DFT results

trigonal BaMnO2 in P3_121, #152
functional: r²SCAN+U
max. atomic moment: 3.81 μB
Js: 0.00 T
energy change from FM to the most stable non-FM ordering: -86 meV per magnetic atom

trigonal VOF2 in P3_121, #152
functional: PBE
max. atomic moment: 0.76 μB
Js: 0.00 T
energy change from FM to the most stable non-FM ordering: -19 meV per magnetic atom

Li2MnO3 in Cmc21
functional: r²SCAN+U
remark: the magnetic order is undecided
max. atomic moment: 2.61 μB
Js: 0.70 T
energy change from FM to the most stable non-FM ordering: 0.0 meV per magnetic atom
lab value: Li2MnO3 (C2/m): ordered moment = 2.296 μB (single crystal, for Mn, 10 K, single-crystal neutron diffraction)

monoclinic CaFe11O16 in Pm, #6
functional: r²SCAN+U
max. atomic moment: 3.99 μB
Js: 0.96 T
energy change from FM to the most stable non-FM ordering: -108 meV per magnetic atom